## rock-salt SnSe [Fm3̄m, no. 225]
HSE06 results
remark: doubtful: the k-points may have missed a band edge, or a crossing of bands
calculated largest eigenvalue gap in the neighborhood of the Fermi level: 0.291 eV
calculated energy gap between occupied and unoccupied states: 0.291 eV
observed: SnSe (orthorhombic GeS type, Pnma): band gap = 0.9 eV

## LaY5Ta2O14 [C2/m], far pair
r2SCAN results
calculated largest eigenvalue gap in the neighborhood of the Fermi level: 4.151 eV
calculated energy gap between occupied and unoccupied states: 4.151 eV

## pyrite-type ZnO₂, point defect W_Zn, substituted fraction x = 1/8
PBEsol results
calculated largest eigenvalue gap in the neighborhood of the Fermi level: 1.179 eV
calculated energy gap between occupied and unoccupied states: 1.179 eV
observed: ZnO2 (Pa-3): band gap = 4.5 eV (nanostructure, optical measurement)

## Cs₂US₄ [I4/mmm, no. 139], point defect Ta_U, substituted fraction x = 1/5
M05 results
remark: doubtful: the k-mesh, or the interpolation on it, may be too coarse
calculated largest eigenvalue gap in the neighborhood of the Fermi level: 1.411 eV

## Mg₃ZnO₄ [R3m, no. 160], point defect N_O (site 1 of 8), x_N = 4.17%
r2SCAN results
calculated largest eigenvalue gap in the neighborhood of the Fermi level: 2.715 eV
calculated energy gap between occupied and unoccupied states: 0.000 eV

## MgZn₅S₃Te₃ [P3m1, no. 156], neutral point defect V_Te (site 3 of 3), 36-site supercell
HSE06 results
calculated largest eigenvalue gap in the neighborhood of the Fermi level: 1.094 eV
calculated energy gap between occupied and unoccupied states: 1.094 eV

## ZnSnSb₂ [I4̄2d, no. 122], point defect Na_Zn, substituted fraction x = 1/8
HSE06 results
calculated largest eigenvalue gap in the neighborhood of the Fermi level: 0.352 eV
calculated energy gap between occupied and unoccupied states: 0.000 eV
observed: undoped ZnSnSb2 (chalcopyrite, I-42d): band gap = 0.4 eV (298 K)

## K₂SrTa₂O₇ [I4/mmm, no. 139]
DD-RSH-CAM results
calculated largest eigenvalue gap in the neighborhood of the Fermi level: 4.835 eV
calculated energy gap between occupied and unoccupied states: 4.835 eV
observed: optical gap = 3.8 eV (roughly, at an unstated temperature, by diffuse reflectance, on a powder)

## Ga2Al5N7 [Imm2], O substituting for N (site 2 of 4), 7.14% O
HSE06 results
remark: doubtful: a hybrid seldom loses a moment, so this one has probably kept a false state from its start
calculated largest eigenvalue gap in the neighborhood of the Fermi level: 3.230 eV
calculated energy gap between occupied and unoccupied states: 0.000 eV
net spin magnetic moment per cell: 0.111 μ_B
max. atomic spin moment ms: 0.004 μ_B

## TlIn₄I₅ [Immm, no. 71], neutral point defect Cuᵢ, 30-site supercell
HSE06 results
calculated largest eigenvalue gap in the neighborhood of the Fermi level: 1.863 eV
calculated energy gap between occupied and unoccupied states: 0.000 eV

## In₅P₄Sb [Cm, no. 8], neutral point defect Sb_In (site 4 of 5), 30-site supercell
r2SCAN results
calculated largest eigenvalue gap in the neighborhood of the Fermi level: 0.378 eV
calculated energy gap between occupied and unoccupied states: 0.378 eV

## LiF₂H [P6₃/mmc, no. 194]
HSE06 results
calculated largest eigenvalue gap in the neighborhood of the Fermi level: 10.73 eV
calculated energy gap between occupied and unoccupied states: 10.73 eV

## W₈SiSe₁₅ [P3m1, no. 156]
HISS results
calculated largest eigenvalue gap in the neighborhood of the Fermi level: 0.613 eV
calculated energy gap between occupied and unoccupied states: 0.613 eV

## La3NiInSbS6 [P1], far pair
B1WC results
remark: doubtful
calculated largest eigenvalue gap in the neighborhood of the Fermi level: 1.015 eV

## Sr₂AlNbO₆ [Fm3̄m, no. 225], point defect S_O, substituted fraction x = 1/24
PBE0 results
calculated largest eigenvalue gap in the neighborhood of the Fermi level: 4.750 eV
calculated energy gap between occupied and unoccupied states: 4.750 eV

## Sb₂AsS₂ [C2/m, no. 12]
M11 results
calculated largest eigenvalue gap in the neighborhood of the Fermi level: 4.686 eV
calculated energy gap between occupied and unoccupied states: 4.686 eV